Thermal expansion at 300 K: calculated and measured

tetragonal BaWO4
- calculated, PBEsol, quasi-harmonic to first order: 12.3 10⁻⁶/K
- calculated, DFT-r2SCAN: 11.5 10⁻⁶/K
- calculated, a learned potential, quasi-harmonic to first order, on a structure that the potential relaxed and DFT didn't: 10.3 10⁻⁶/K
- calculated, PET-OMAD-S (machine-learned potential): 12.24 10⁻⁶/K
- calculated, DFT-PBEsol: 11.99 10⁻⁶/K
- experiment: 5.1 10⁻⁶/K (single crystal, in the basal plane, 298.15 to 573.15 K)
- experiment: 10.95 10⁻⁶/K (single crystal, in the basal plane, 303.15 to 1423.15 K, dilatometry)
- experiment: 23 10⁻⁶/K (tetragonal, along c)

D022 TaAl3
- calculated, DFT-r2SCAN: 8.5 10⁻⁶/K
- calculated, DFT-PBEsol: 8.772 10⁻⁶/K
- calculated, PET-OMAD-S (machine-learned potential): 13.53 10⁻⁶/K
- experiment: 11.7 10⁻⁶/K

fluorite-type CoSi2 (Fm-3m)
- calculated, PET-OMAD-S (machine-learned potential): 6.425 10⁻⁶/K
- calculated, first-order quasi-harmonic phonons in HSE06 (with r2SCAN's k-mesh correction): 8 10⁻⁶/K
- calculated, r2SCAN, quasi-harmonic to first order: 8.2 10⁻⁶/K
- calculated, DFT-r2SCAN: 7.84 10⁻⁶/K
- calculated, DFT-PBEsol: 8.073 10⁻⁶/K
- experiment: 10.14 10⁻⁶/K

LiCaAlF6 (LiCAF)
- calculated, DFT-r2SCAN: 13.1 10⁻⁶/K
- calculated, r2SCAN, quasi-harmonic to first order: 12.5 10⁻⁶/K
- experiment: 3.6 10⁻⁶/K (trigonal, single crystal, along c)
- experiment: 22 10⁻⁶/K (trigonal, single crystal, along a)

SrZrO3 (Pnma)
- calculated, DFT-r2SCAN: 8.2 10⁻⁶/K
- calculated, r2SCAN, quasi-harmonic to first order: 8 10⁻⁶/K
- experiment: 10.9 10⁻⁶/K (perovskite)
- experiment: 9.6 10⁻⁶/K (mean)
- experiment: 9.64 10⁻⁶/K (298 to 1273 K)
- experiment: 8.77 10⁻⁶/K (295 K, compiled room-temperature measurements)

chrysoberyl (BeAl2O4)
- calculated, a learned potential, quasi-harmonic to first order, on a structure that the potential relaxed and DFT didn't: 5.3 10⁻⁶/K
- calculated, r2SCAN, quasi-harmonic to first order: 5.7 10⁻⁶/K
- calculated, DFT-r2SCAN: 5.8 10⁻⁶/K
- experiment: 6.5 10⁻⁶/K (single crystal)
- experiment: 6 10⁻⁶/K (chrysoberyl, principal axis 1)

ferroelectric LiNbO3
- calculated, PET-OMAD-S (machine-learned potential): 11.02 10⁻⁶/K
- calculated, DFT-r2SCAN: 13.4 10⁻⁶/K
- calculated, r2SCAN+rVV10, quasi-harmonic to first order: 11.9 10⁻⁶/K
- calculated, DFT-PBEsol: 11.97 10⁻⁶/K
- calculated, r2SCAN+rVV10: 12.6 10⁻⁶/K
- experiment: 10 10⁻⁶/K (273 to 673 K, mean linear coefficient)

hexagonal Pd2Si
- calculated, DFT-r2SCAN: 13.4 10⁻⁶/K
- calculated, r2SCAN, quasi-harmonic to first order: 14.49 10⁻⁶/K
- experiment: 15.5 10⁻⁶/K

LiI (Fm-3m)
- calculated, DFT (LDA): 41.62 10⁻⁶/K
- calculated, DFT-PBEsol: 45.78 10⁻⁶/K
- calculated, PET-OMAD-S (machine-learned potential): 36.71 10⁻⁶/K
- experiment: 58 10⁻⁶/K (NaCl type)
- experiment: 59 10⁻⁶/K
- experiment: 59.3 10⁻⁶/K (298 K)

B1 NaF
- calculated, DFT (LDA): 26.31 10⁻⁶/K
- calculated, PET-OMAD-S (machine-learned potential): 34.96 10⁻⁶/K
- calculated, DFT-PBEsol: 31.93 10⁻⁶/K
- calculated, DFT-PBE: 33.73 10⁻⁶/K
- calculated, r2SCAN, quasi-harmonic to first order: 30.5 10⁻⁶/K
- experiment: 36 10⁻⁶/K (293 K)

Ba2MgWO6 (Fm-3m)
- calculated, a learned potential, quasi-harmonic to first order, on a structure that the potential relaxed and DFT didn't: 9.9 10⁻⁶/K
- experiment: 11.9 10⁻⁶/K (298 to 1473 K, high-temperature X-ray diffraction)
- experiment: 12 10⁻⁶/K (cubic perovskite, 298 to 1473 K)

rhombohedral Bi
- calculated, r2SCAN+rVV10, quasi-harmonic to first order: 12.4 10⁻⁶/K
- calculated, PET-OMAD-S (machine-learned potential): 10.8 10⁻⁶/K
- calculated, DFT-PBEsol: 9.648 10⁻⁶/K
- calculated, r2SCAN+rVV10: 12.5 10⁻⁶/K
- experiment: 13.3 10⁻⁶/K
- experiment: 13.5 10⁻⁶/K
- experiment: 13 10⁻⁶/K (at STP)
- experiment: 13.4 10⁻⁶/K (298 K)